N6 O1 P4 (Pnnm) by B1WC → calculated band gap 5.9 eV
Al1 Bi2 O6 Ti1 (R3) by PBEsol+DMFT → largest lasting moment of a d shell in the paramagnet 0.820 μB, largest instantaneous moment of a d shell 1.348 μB
SnGeSSe3 (P21/m), +4.5% biaxial strain in the (100) plane, other dimensions held by HSE06+D3 → calculated band gap 1.1 eV
Au1 C1 Mn1 Sc2 (P4/mmm) by PBEsol+SOC (remark: not the ground state) → density of states within about 0.2 eV of the Fermi level 0.918 states/eV per atom, largest orbital moment on one atom, in size 0.028 μB
Mn1 Te2 (Fd-3m) by r²SCAN (remark: doubtful: it includes the strain energy of another functional's geometry) → energy relative to the R-3m structure 1.72 meV/atom
B2PAs (R3m), +2.4% biaxial strain in the (10-10) plane by PBEsol → static permittivity 10
ordered Sn2.5Si0.5C2 (Cm) by optB88-vdW → density of states within about 0.2 eV of the Fermi level 0.134 states/eV per atom
Hf1 Ru1 Si1 (P-62m) by WC → density of states within about 0.2 eV of the Fermi level 0.430 states/eV per atom
Ag2 Ca1 S4 Si1 (Pmn2_1) by PET-OMAD-S (machine-learned potential) → energy of formation -0.8 eV per atom
Hf2 Pt1 Si2 (Immm) by PET-OMat-S (machine-learned potential) (remark: without LO-TO splitting) → top optical phonon 458 cm⁻¹
Co4 Ir3 (Immm), pressure: 9 GPa by SevenNet-0 (machine-learned potential) → volume 12 Å³ per atom
Co4 Fe1 Zr1 (F-43m) by EAM (force field) → volume 13 Å³ per atom
NaAg3ZrSe2S2 (Cmm2) by TASK → onset of strong absorption (10 per μm) 3.248 eV, reflectance at 589 nm 16.30 %, refractive index at 589 nm 2.354, extinction coefficient at 589 nm 0.000, refractive index at 193 nm 1.764, extinction coefficient at 193 nm 1.050
Mn1 Sb1 Se5 (P2_1/m) by r2SCAN+rVV10 → calculated band gap 0.0 eV
In1 Rh3 Zn2 (P4/mmm) by SevenNet-0 (machine-learned potential) (remark: without LO-TO splitting) → top optical phonon 193 cm⁻¹
Ca2 O6 Ru1 Y1 (C2/m), lattice fixed to that of Ca2ScRuO6 by r²SCAN → calculated band gap 0.8 eV
Ga4NPAs2 (P3m1), at 2 GPa by r²SCAN → density of states within about 0.2 eV of the Fermi level 0.053 states/eV per atom
Au3Ni4Si (P4/mmm), at 9 GPa by r²SCAN → density of states within about 0.2 eV of the Fermi level 0.798 states/eV per atom
vacancy-ordered double perovskite Rb2SeBr6 (Fm-3m), at 4 GPa by HSE06 → volume 28 Å³ per atom
Ag3 Al2 Co1 Cu6 (Cm), lattice fixed to that of Ru3CoCu6Al2 by HSE06 → density of states within about 0.4 eV of the Fermi level 0.236 states/eV per atom, spin polarisation near the Fermi level -6.80 %, largest spin moment on one atom 2.009 μB
ordered Mg0.5Cd0.25Zn0.25Te (Cm), [001] axis strained by -1.5%, remaining dimensions unchanged by MACE-MPA-0 (machine-learned potential) → energy relative to the unstrained cell 1.347 meV/atom, uniaxial stress, positive in tension -0.859 GPa
Sc2 W1 (I4/mmm) by HSE06 → volume 21 Å³ per atom
I (I4/mmm) by PBEsol+D3(BJ) → volume 34 Å³ per atom [experimental value: I (Cmce): volume 42.63 Å³/atom (diffraction)]
MgFeSn (P4/nmm), spins up-up-down-down by PBEsol+SOC → calculated band gap 0.0 eV